Computed values

PET-OMAD-S (machine-learned potential) run on fluorite cadmium fluoride (Fm3̄m), P = 2.5 GPa finished: volume = 13 Å³ per atom [experiment: CdF2 (Fm-3m) at ambient pressure: volume = 13.03 Å³/atom (diffraction)]